AuLi2P (space group P63/mmc, No. 194), (0001)-oriented surface, slab thickness = 15.6 Å; GGA-PBE; work function φ 1.92 eV
WP2 (space group C2/m), (100) surface, 7.4 Å film; rev-vdW-DF2; work function φ 4.94 eV
Nb (space group Im-3m, No. 229), (110)-oriented surface, slab thickness = 14.0 Å; GGA-PBEsol; work function φ 4.61 eV; vs experimental value: work function 4.63 eV ((110) face)
VC, (001) film, about 8 Å thick, with Ti for the outermost V; rev-vdW-DF2; work function φ 4.29 eV
Hf, (10-10)-oriented film, thickness: approx. 11 Å; GGA-PBE; work function φ 3.87 eV
TiSnS2Se2, Bi substituting for Sn in a sheet, 16.7% Bi; r²SCAN (remark: doubtful); work function φ 6.15 eV
dhcp Pd (space group P63/mmc, No. 194), (0001)-oriented surface, slab thickness = 6.8 Å; GGA-PBE; work function φ 5.21 eV; vs experimental value: Pd (Fm-3m): work function 4.99 eV (Richardson value, thermionic emission)
Ge2Sn (space group P-3m1, No. 164), (10-11)-oriented surface, 10.5 Å thick hydrogen-passivated film; GGA-PBE; work function φ 4.19 eV
Al6Cu2Ru (space group P-3m1, No. 164), (10-10)-oriented surface, slab thickness = 14.1 Å; RPBE; work function φ 4.34 eV
D022 Al3Nb, (100)-oriented surface, slab thickness = 7.6 Å; optB88-vdW; work function φ 4.54 eV
IrSi2Ti, (010)-oriented film, slab thickness of about 9 Å, indexed in the ordered cell, Si atoms nearest the surface replaced with Ge; GGA-PBE; work function φ 4.41 eV
ThCr2Si2-type As2LaNi2, (101)-oriented surface, slab thickness = 11.4 Å; GGA-PBEsol; work function φ 4.60 eV
AuCu3Sn4 (space group C2/m), (010) surface, 8.5 Å film; GGA-PBE; work function φ 4.44 eV
CGe3 (space group P-6m2, No. 187), (11-20)-oriented surface, slab thickness = 3.6 Å; r²SCAN; work function φ 4.48 eV
AlNZr2 MAX phase, (10-10)-oriented surface, slab thickness = 14.1 Å; r²SCAN; work function φ 3.84 eV
MnPdGe, (10-10) film, about 10 Å thick, with Pt for the outermost Pd; GGA-PBEsol; work function φ 4.76 eV